DFT results

Task: estimate the DFT-PBEsol result for NiGa in P213.
Answer: G-modulus 69 GPa and E-modulus 183 GPa

Task: estimate the DFT-r2SCAN result for rhombohedral Mn2GaC in R-3m.
Answer: G-modulus 93 GPa and E-modulus 234 GPa

Q: What does r2SCAN+U give for hexagonal FeRhO3 in P63/mmc?
A: The G-modulus is 88 GPa and the E-modulus is 233 GPa.

Q: What does DFT-r2SCAN give for orthorhombic BiGaO3 in Cmcm?
A: The G-modulus is 67 GPa and the E-modulus is 173 GPa.

Task: estimate the DFT-r2SCAN result for rhombohedral CoAlO3 in R3c.
Answer: G-modulus 166 GPa and E-modulus 411 GPa

Task: estimate the DFT-r2SCAN result for tetragonal Sc2FeRh5B2 in P4/mbm.
Answer: G-modulus 104 GPa and E-modulus 267 GPa

Q: What does DFT-r2SCAN give for hexagonal Ti5Si3?
A: The G-modulus is 103 GPa and the E-modulus is 250 GPa.
In experiments on it, the shear modulus is 96 GPa (single crystal, Hill average of elastic constants measured by resonance) and the Young's modulus is 234 GPa (single crystal, Hill average of elastic constants measured by resonance).

Task: estimate the DFT-r2SCAN result for trigonal Sc4MoB4O3 in P-3m1.
Answer: G-modulus 148 GPa and E-modulus 360 GPa

Q: What does DFT-r2SCAN give for Mo2CrB6 in R-3m?
A: The G-modulus is 225 GPa and the E-modulus is 532 GPa.

Task: estimate the DFT-r2SCAN result for orthorhombic Mn2AlSn3Si3 in Cmcm.
Answer: G-modulus 44 GPa and E-modulus 112 GPa

Q: What does DFT-r2SCAN give for orthorhombic PrCoIn2 in Cmmm?
A: The G-modulus is 30 GPa and the E-modulus is 78 GPa.

Task: estimate the DFT-r2SCAN result for monoclinic K2VO(SeO4)2 in Cc.
Answer: G-modulus 28 GPa and E-modulus 70 GPa

Task: estimate the r2SCAN+U result for monoclinic Mg2FeO3 in P21/m.
Answer: G-modulus 95 GPa and E-modulus 241 GPa

Task: estimate the DFT-r2SCAN result for rhombohedral V9Cr3Cu3Ga4SiC4 in R3 (no spin).
Answer: G-modulus 133 GPa and E-modulus 332 GPa

Task: estimate the DFT-r2SCAN result for trigonal TiVGaC in P-3m1.
Answer: G-modulus 129 GPa and E-modulus 309 GPa

Q: What does r2SCAN+U give for HgNi4O5 in R-3m?
A: The G-modulus is 34 GPa and the E-modulus is 97 GPa.

Q: What does DFT-r2SCAN give for orthorhombic Mn2SeS in Pmma?
A: The G-modulus is 13 GPa and the E-modulus is 31 GPa.

Q: What does DFT-r2SCAN give for monoclinic Li2MnSiO4(O2) in P21/m?
A: The G-modulus is 75 GPa and the E-modulus is 191 GPa.

Q: What does DFT-r2SCAN give for orthorhombic BaFeN2 in Cmce?
A: The G-modulus is 25 GPa and the E-modulus is 68 GPa.

Q: What does DFT-r2SCAN give for rhombohedral Th2PaGa2P2 in R-3m?
A: The G-modulus is 66 GPa and the E-modulus is 165 GPa.

Q: What does DFT-r2SCAN give for tetragonal Fe6PdCuAl8 in P4/mmm?
A: The G-modulus is 89 GPa and the E-modulus is 217 GPa.

Q: What does r2SCAN+U give for monoclinic La2NiCoO6 in P21/c?
A: The G-modulus is 72 GPa and the E-modulus is 188 GPa.

Task: estimate the r2SCAN+U result for trigonal Be4VO5 in P3m1.
Answer: G-modulus 137 GPa and E-modulus 335 GPa

Q: What does DFT-r2SCAN give for Zr2TaFe6 in R-3m?
A: The G-modulus is 89 GPa and the E-modulus is 223 GPa.